First-principles data

1. 4H-Ge (space group P63/mmc): PBEsol a-axis length 4.005 Å, unit cell dimension c 13.12 Å, density 5.296 g/cm3, mean distance to the closest neighbouring atom 2.450 Å [lab value: a = 3.99, c = 13.107 Å (4-layer polytype, powder X-ray diffraction refinement); Ge (diamond type, Fd-3m): density = 5.35 g/cm³]
2. CGe3Si3Sn (space group Cm), (001) in-plane biaxial strain of -1.5%: PBEsol a-axis length 12.37 Å, lattice parameter b 3.783 Å, unit cell dimension c 6.688 Å, density 4.652 g/cm3, mean distance to the closest neighbouring atom 2.174 Å, minimum first-shell distance around Si 1.886 Å
3. CdZn3O4 (space group Amm2): PBEsol a-axis length 3.305 Å, lattice parameter b 7.863 Å, unit cell dimension c 8.285 Å, density 5.747 g/cm3, mean distance to the closest neighbouring atom 1.983 Å
4. Al3B5N8 (space group Pmm2), under 0.5 GPa: rev-vdW-DF2 a-axis length 5.450 Å, lattice parameter b 6.152 Å, unit cell dimension c 4.825 Å, density 2.536 g/cm3, mean distance to the closest neighbouring atom 1.518 Å, minimum first-shell distance around B 1.388 Å
5. AlLa7Mn2 (space group P4/mbm): PBE a-axis length 12.42 Å, unit cell dimension c 3.977 Å
6. AsF2MnO2 (space group C2/c): PBE+U a-axis length 11.56 Å, lattice parameter b 5.156 Å, unit cell dimension c 5.493 Å, lattice parameter β (conventional cell) 104.5 degrees
7. Au4FN (space group P-43m), under 2.5 GPa: PBEsol a-axis length 4.768 Å, density 12.57 g/cm3, longest Au–X distance (X = first-shell neighbor) 2.156 Å, volume change -2.551 %
8. Ge3Si7 (space group Imm2), -0.8% biaxial strain in the (001) plane: PBEsol a-axis length 3.858 Å, lattice parameter b 3.860 Å, unit cell dimension c 27.63 Å, density 3.346 g/cm3, mean distance to the closest neighbouring atom 2.362 Å, minimum first-shell distance around Si 2.350 Å
9. Fe2CoNi (space group P2/m): PBEsol a-axis length 4.306 Å, lattice parameter b 2.459 Å, unit cell dimension c 4.319 Å, density 8.858 g/cm3, mean distance to the closest neighbouring atom 2.459 Å, lattice parameter β (conventional cell) 110.0 degrees
10. Al3B2N6Sc (space group P3m1): PBE a-axis length 3.019 Å, unit cell dimension c 14.82 Å, density 3.287 g/cm3, mean distance to the closest neighbouring atom 1.752 Å, minimum first-shell distance around Al 1.857 Å, longest Al–X distance (X = first-shell neighbor) 1.913 Å
11. MoO6W (space group P4/mmm), under 5 GPa: PBEsol a-axis length 3.767 Å, unit cell dimension c 7.534 Å, density 5.835 g/cm3, mean distance to the closest neighbouring atom 1.882 Å
12. MgO5Zn4 (space group R-3m), (0001) in-plane biaxial strain of -1%: r2SCAN a-axis length 2.984 Å, unit cell dimension c 37.15 Å, density 6.360 g/cm3, mean distance to the closest neighbouring atom 2.116 Å, minimum first-shell distance around Zn 2.127 Å, longest Zn–X distance (X = first-shell neighbor) 2.137 Å
13. Ga3AlSb4 (space group Cm), +1.2% biaxial strain in the (001) plane: PBEsol a-axis length 14.54 Å, lattice parameter b 4.387 Å, unit cell dimension c 7.447 Å, density 5.145 g/cm3, mean distance to the closest neighbouring atom 2.658 Å, minimum first-shell distance around Sb 2.651 Å
14. ClPZr (space group P3m1), (0001) in-plane biaxial strain of -0.8%: PBE+D3(BJ) a-axis length 3.633 Å, unit cell dimension c 5.942 Å, density 3.855 g/cm3, mean distance to the closest neighbouring atom 2.569 Å, minimum first-shell distance around Zr 2.498 Å, longest Zr–X distance (X = first-shell neighbor) 2.711 Å
15. AgAlO8Pt3 (space group R3m), (0001) in-plane biaxial strain of -1%: PBEsol a-axis length 6.045 Å, unit cell dimension c 14.31 Å, density 9.330 g/cm3, mean distance to the closest neighbouring atom 1.993 Å, minimum first-shell distance around Al 1.939 Å, longest Al–X distance (X = first-shell neighbor) 2.159 Å
16. Hg2SSe (space group P3m1), -1.2% biaxial strain in the (0001) plane: PBEsol a-axis length 4.203 Å, unit cell dimension c 7.041 Å, density 7.896 g/cm3, mean distance to the closest neighbouring atom 2.568 Å, minimum first-shell distance around Hg 2.539 Å, longest Hg–X distance (X = first-shell neighbor) 2.657 Å